Computed values

Compound, Space group, System, Theory, Remark, Result, observed
GeSi2N4, "Pm, monoclinic", (100) in-plane biaxial strain of -1%, HSE06@PBE, -, calculated E_g (direct) 5.454 eV, -
Al4P2AsSb, "Cm, monoclinic", -, DFT-LDA, -, E_form -0.46 eV/atom, -
CdPd, Pm-3m, -, DFT (PBEsol), -, E_form -0.41 eV/atom, -
cubic PZO, -, -, HSEsol, -, calculated bandgap 3.37 eV, -
omega-titanium, -, -, PET-MAD-S 1.6 (machine-learned potential), -, bulk modulus B 103 GPa, bulk modulus 107 GPa (equation of state from high pressure-temperature diffraction)
lead metaniobate (PbNb2O6), "R3, rhombohedral", -, RPBE, -, hole conductivity effective mass (directional harmonic mean) 2.055 m₀, -
lead tin carbide (PbSn2C3), "P3m1, trigonal", uniaxial strain ε = -3% along [0001], PBE+D3, -, "E_strain 12.07 meV/atom; uniaxial stress (+ tensile, − compressive) -7.611 GPa", -
In6PAs5, P3m1, -1.2% biaxial strain in the (0001) plane, GFN1-xTB (tight binding), -, E_strain 2.098 meV/atom; average in-plane stress (tensile positive) -1.021 GPa, -
MnFeGe, P63/mmc, +4.5% shear strain between [1-100] and [0001], DFT (PBEsol), -, mean NN distance 2.388 Å; shortest Mn–neighbor distance in the first coordination shell 2.485 Å; maximum first-shell Mn–neighbour separation r_max 2.702 Å, -
Ni2In-type GaPtMn, -, FM state, r2SCAN meta-GGA, -, cell volume per atom 15.1 Å³ per atom, GaPtMn (P63/mmc): volume 15.08 Å³/atom (diffraction)
Ge2SbGaTe5, P3m1, +2.4% biaxial strain in the (0001) plane, DFT-LDA, doubtful, DOS within ~0.2 eV of E_F 0.239 states/eV per atom, -
AuCs2SbCl6, "P4/mmm, tetragonal", -, PBE+D3(BJ), -, calculated bandgap 0.00 eV, -